DFT results

Ce6Fe2Ga (Immm) / r2SCAN / calculated Eg: 0.0 eV
Cu11O8(AsO4)2 (P-1) / HSE06 / calculated Eg: 1.9 eV
CdMn4Se5 (Cmcm) / r2SCAN+rVV10 / calculated Eg: 1.3 eV
Zr3Os3BeSi2 (P-62m) / r2SCAN / calculated Eg: 0.0 eV
PdGa2O5 (C2/m) / r2SCAN / calculated Eg: 1.7 eV
MgAuScSiS4 (P-1) / r2SCAN+rVV10 / calculated Eg: 0.0 eV
Ru2VO6 (P-421m) / r2SCAN+U / calculated Eg: 0.0 eV
Ga3AlN4 (P3m1) / HSE06 / calculated Eg: 3.6 eV [measured: Al0.25Ga0.75N (alloy): optical gap = 4.2 eV (film, nanostructure, 10 K, approximate absorption edge, waveguide layer in GaN quantum dot heterostructure, photoluminescence excitation)]
vacancy-ordered double perovskite Rb2ZrI6 / r2SCAN+rVV10 / calculated Eg: 1.9 eV
SrLa2CoO6 (Cmc2_1) / r2SCAN+U / calculated Eg: 1.6 eV
Be4SiO3N2 (Cmc2_1) / HSE06 / calculated Eg: 7.0 eV
SrLa2Re4O12 (Pm) / HSE06 / calculated Eg: 2.3 eV
BaLaNbO5 (P1) / r2SCAN / calculated Eg: 3.1 eV
wurtzite cadmium telluride / HSE06 with spin-orbit coupling / calculated Eg: 1.3 eV [measured: CdTe (P63mc): band gap = 1.47 eV (film, UV-Vis absorption)]
CoTa2O7 (P-1) / r2SCAN+U+rVV10 / calculated Eg: 0.9 eV
BaAg4O3 (P4/mmm) / r2SCAN / calculated Eg: 0.0 eV